According to r2SCAN, the (11-20) surface of Mg2Zn3STe4 in R3m (8.6 Å film) has a surface energy per unit area of 0.34 J/m². At the PBEsol level, tetragonal cerium ditelluride in P4/nmm shows an average DOS within approximately ±0.4 eV of the Fermi level of 2.785 states/eV per atom, a spin polarization ratio near the Fermi energy of 75.54 % and a maximum spin magnetic moment on a single atom of 0.859 Bohr magnetons. Experiment gives CeTe2 (P4/nmm) an ordered moment of 0.98 μB (for Ce, neutron powder diffraction). At the BEEF-vdW level, a (110)-oriented cubic Ti-Nb-V compound TiNb2V surface in F-43m (9.0 Å film) (remark: doubtful) shows an E_vac − EF of 4.52 eV. According to HSE06, a (10-10)-oriented hexagonal Ir-Zn-Ga compound IrZnGa surface in P-62m (8.2 Å film) has an E_vac − EF of 4.55 eV. According to PBEsol, a (101)-oriented tetragonal Hf-Ta-Nb compound HfTa4Nb5 surface in P4/mmm (12.9 Å film) has an E_vac − EF of 3.83 eV. According to HSE06, a Sb-for-Te substitution (Sb_Te) (next to 3 Cd and 1 Mg) in trigonal Cd3Mg3S4Te2 in P3m1 (1 in 8) has a calculated HOMO-LUMO gap of 0.000 eV. At the HSE06 level, tetragonal Gd2CoAl4Ge2 (gadolinium cobalt aluminum germanide) in I4/mmm shows a net magnetic moment μ of 1.57 Bohr magnetons per atom. According to WC, orthorhombic La-Au-Sn compound La5AuSn2 in Pbam (remark: doubtful: it includes the strain energy of another functional's geometry) has a formation energy per atom of -0.64 eV/atom.